Calculated properties

According to GFN1-xTB (tight binding), wurtzite InN (space group P63mc) has a bulk modulus K of 77 GPa. When InN (P63mc) is measured, the bulk modulus is 125.5 GPa (powder, x-ray diffraction in a diamond-anvil cell).
According to PET-OMat-S (machine-learned potential), RuCoSi2 (space group P4/mmm) has a bulk modulus K of 223 GPa.
At the Stillinger-Weber (force field) level, Cd3ZnS3Se (space group P3m1) shows a bulk modulus K of 65 GPa.
According to PBE+D3(BJ), W2SeTe3 (space group P-3m1) (P-3m1 chemical order, 20% hetero-pairs) has a bulk modulus K of 51 GPa.
At the MACE-MPA-0 (machine-learned potential) level, Ga3AlP2Bi2 (space group Amm2) (remark: doubtful: it relaxed to a cell whose proportions differ from the given one's by over 8%) shows a bulk modulus K of 55 GPa.
According to r²SCAN, Na3PS2Se2 (space group Fmm2) has a bulk modulus K of 24 GPa.
At the PET-OMAD-S (machine-learned potential) level, HfW2N3 (space group P-3m1) shows a bulk modulus K of 355 GPa.
According to r²SCAN, rock-salt PbS has a bulk modulus K of 58 GPa. Experiment gives it a bulk modulus of 52.88 GPa (galena, 298 K).
At the GFN1-xTB (tight binding) level, Mo3HfS8 (space group P-6m2) (remark: doubtful: it relaxed to a cell whose proportions differ from the given one's by over 8%) shows a bulk modulus K of 52 GPa.
According to PET-MAD-S 1.6 (machine-learned potential), Al2NP (space group R3m) has a bulk modulus K of 121 GPa.
According to MACE-MPA-0 (machine-learned potential), Ba2MnCrO6 (space group P4/mmm) (remark: not the ground state) has a bulk modulus K of 108 GPa.
At the CHGNet 0.3.0 (machine-learned potential) level, BiRuFe2O6 (space group R3) shows a bulk modulus K of 97 GPa.